{"formula": "A15 Mo3Si", "sg": "Pm-3n", "case": "-3% equibiaxial strain in (110), other strain components zero", "xc": "SCAN", "remark": "doubtful", "density of states within about 0.2 eV of the Fermi level [states/eV per atom]": 0.371}
{"formula": "HfS4Sn", "case": "two-dimensional structure", "xc": "DFT (PBEsol)", "ionization energy [eV]": 6.5}
{"formula": "Ag3In", "sg": "P-6m2", "xc": "PET-OMAD-S (machine-learned potential)", "volume [Å³/atom]": 18, "lab value": "Ag3In (Pm-3m): volume 17.79 Å³/atom (diffraction)"}
{"formula": "ordered Si0.5Ge0.5", "sg": "P3m1", "case": "-1% axial strain in the [0001] direction", "xc": "DFT (PBE)", "volume [Å³/atom]": 22}
{"formula": "BaCaF2Cl2", "sg": "R-3m", "case": "on the lattice of BaSrF2Cl2", "xc": "HSE06@PBE", "calculated smallest direct gap [eV]": 5.641}
{"formula": "L10 CoPt", "sg": "P4/mmm", "case": "spins alternating (001) planes", "xc": "DFT (PBEsol)", "lattice constant a [Å]": 2.679, "lattice constant c [Å]": 3.606, "density [g/cm³]": 16.30, "mean distance to the nearest neighbour [Å]": 2.615, "lab value": "CoPt (P4/mmm): a = 2.691, c = 3.684 Å (diffraction); CoPt (phase not stated): density 15.7 g/cm³ (X-ray density)"}
{"formula": "CrSi2", "sg": "P6_422", "case": "-2.4% axial strain in the [0001] direction", "xc": "r2SCAN meta-GGA", "lattice constant a [Å]": 4.390, "lattice constant c [Å]": 6.165, "density [g/cm³]": 5.236, "mean distance to the nearest neighbour [Å]": 2.414, "shortest distance from Si to its first shell of neighbours [Å]": 2.413, "longest distance from Si to its first shell of neighbours [Å]": 2.537, "lab value": "unstrained CrSi2 (P6222): density 4.98 g/cm³ (300 K); unstrained CrSi2 (hexagonal CrSi2 type, P6222): a = 4.428, c = 6.369 Å (300 K)"}
{"formula": "Hf2NbO8Zr", "sg": "Pmm2", "case": "biaxial ε_∥ = -1.2%, (010) plane", "xc": "DFT (PBE)", "volume [Å³/atom]": 11}
{"formula": "rock-salt TiN", "sg": "Fm-3m", "xc": "AM05", "density of states within about 0.2 eV of the Fermi level [states/eV per atom]": 0.401, "mean Fermi velocity [10⁵ m/s]": 7.363}
{"formula": "Bi2EuPt2", "sg": "P4/nmm", "xc": "PBE+U", "net magnetic moment [μB/atom]": 0.0}
{"formula": "ordered Cd0.75Zn0.25O", "sg": "P-6m2", "xc": "r2SCAN meta-GGA", "formation energy [eV/atom]": -1.2}
{"formula": "GeSi2O6", "sg": "C222", "case": "+1% uniaxial strain along [100]", "xc": "GLLB-SC", "remark": "doubtful", "hole mass (harmonic mean over directions) [m_e]": 2.978}
{"formula": "SnPbSi2O8", "sg": "Imm2", "xc": "HSE06@PBE", "calculated band gap [eV]": 3.0}
{"formula": "BFe3Ga", "sg": "Pm-3m", "case": "ferromagnetic (111) sheets with alternating magnetization", "xc": "SCAN", "remark": "doubtful: it includes the strain energy of another functional's geometry", "energy relative to the ferromagnetic start [meV per Fe atom]": -51.72}
{"formula": "C2MoV", "sg": "P6_3mc", "case": "P = 6 GPa", "xc": "PET-OMat-S (machine-learned potential)", "volume [Å³/atom]": 11}
{"formula": "beta-O8P2Pb3", "case": "biaxial ε_∥ = +1%, (11-20) plane", "xc": "rev-vdW-DF2", "volume [Å³/atom]": 14, "lab value": "unstrained O8P2Pb3 (C2/c): volume 13.90 Å³/atom (298 K, diffraction)"}
{"formula": "CGePb2", "sg": "P-4m2", "xc": "LAK", "density of states within about 0.2 eV of the Fermi level [states/eV per atom]": 0.239}
{"formula": "rock-salt AgCl", "case": "+2.4% equibiaxial strain in (111), other strain components zero", "xc": "PBE+D3(BJ)", "mean electron effective mass [m_e]": 0.27, "lab value": "unstrained AgCl (Fm-3m): electron mass 0.43 m_e (polaron mass, cyclotron resonance)"}
{"formula": "BaHfO6SnSr", "sg": "P4/mmm", "xc": "r2SCAN meta-GGA", "calculated smallest direct gap [eV]": 2.933}
{"formula": "AsGa3P2", "sg": "P3m1", "case": "applied [1-100]–[0001] shear of +1.8%", "xc": "HSE06@PBE", "calculated smallest direct gap [eV]": 2.077}
{"formula": "Cu5PtSn6", "sg": "C2/m", "case": "biaxial ε_∥ = +3%, (001) plane", "xc": "DFT (PBE)", "density of states within about 0.4 eV of the Fermi level [states/eV per atom]": 0.344}
{"formula": "Al3As2Sb", "sg": "I-4m2", "case": "-2% biaxial strain in the (001) plane", "xc": "DFT (PBEsol)", "remark": "doubtful", "mean electronic relative permittivity": 10.80, "long-wavelength refractive index (mean over directions)": 3.286}
{"formula": "Mn11NiO16", "sg": "P2", "xc": "PBE+U", "net magnetic moment [μB/atom]": 0.1}
{"formula": "ilmenite-type O3SnZn", "xc": "DFT-LDA", "remark": "doubtful: it includes the strain energy of another functional's geometry", "formation energy [eV/atom]": -1.7}